| Formula | Symmetry | Case | Method | Remark | Electron-phonon resistivity at 300 K [μΩ-cm] | experimental value |
|---|---|---|---|---|---|---|
| Ir2NiAgAl4 | Cmmm | - | DFT-PBEsol | - | 16 | - |
| Sr2TiAlO6 | Fm-3m | at the lattice parameters of Sr2ZrAlO6 | DFT-PBEsol | - | 48 | - |
| ordered Hf0.5Zr0.5Mo | P4/mmm | - | DFT-PBEsol | doubtful | 32 | - |
| ZrSi2 | P6422 | - | DFT-PBEsol | - | 26 | ZrSi2 (Cmcm): resistivity 35 μΩ cm (295 K) |
| Pt2In2Sn | P-3m1 | - | DFT-PBEsol | - | 24 | - |
| Zr6CoSe2 | P-62m | - | DFT-PBEsol | - | 39 | - |
| Zr2Ta2CN | P2/m | - | DFT-PBEsol | - | 46 | - |
| NiAu7 | Fm-3m | - | DFT-PBEsol | - | 4 | - |
| Ru3CuAl2 | P3m1 | - | DFT-PBEsol | - | 50 | - |
| HfMo3 | P4/mmm | - | DFT-r2SCAN | - | 7 | - |
| HfIrRhNi | Pmmm | - | DFT-r2SCAN | - | 15 | - |
| Ta5Mo3 | Im-3m | - | DFT-PBEsol | - | 10 | - |
| SrLaAgCu | F-43m | - | DFT-PBEsol | - | 28 | - |
| ordered Sr0.5Ca0.5Au | Amm2 | - | DFT-r2SCAN | - | 18 | - |
| La2PdSi | Amm2 | - | DFT-r2SCAN | doubtful | 168 | - |
| LaSc2NO2 | P-3m1 | - | DFT-r2SCAN | - | 14 | - |
| LaAu | Cmcm | - | DFT-PBEsol | - | 24 | - |
| Nb5W2 | R-3m | - | DFT-PBEsol | - | 12 | - |
| RuAgCu2 | Pmm2 | - | DFT-r2SCAN | - | 15 | - |
| Ni2Al | I4/mmm | at the lattice parameters of Pt2Al | DFT-r2SCAN | - | 16 | - |
| Pd4CuGaAs | P4/mmm | - | DFT-PBEsol | - | 17 | - |
| Ta3MoW4 | Cmmm | - | DFT-PBEsol | - | 4 | - |
| Mg2Pd | I4/mcm | - | DFT-r2SCAN | - | 9 | - |
| ZnRh3 | P-6m2 | - | DFT-r2SCAN | - | 15 | - |
| TaZn6Al | P4/mmm | - | DFT-PBEsol | - | 19 | - |
| CdSb2 | P-3m1 | - | DFT-r2SCAN | - | 26 | - |
| TiAuZn4 | P6/mmm | - | DFT-r2SCAN | - | 23 | - |
| MgHfIr2 | Fm-3m | - | DFT-PBEsol | doubtful | 8 | - |
| TaMo4 | I4/mmm | - | DFT-r2SCAN | - | 5 | - |
| Nb2GeC MAX phase | - | - | DFT-PBEsol | - | 19 | - |
| Ta2VRh | P4/mmm | - | DFT-PBEsol | - | 32 | - |
| CaLaZn2As2 | P-3m1 | - | DFT-r2SCAN | - | 97 | - |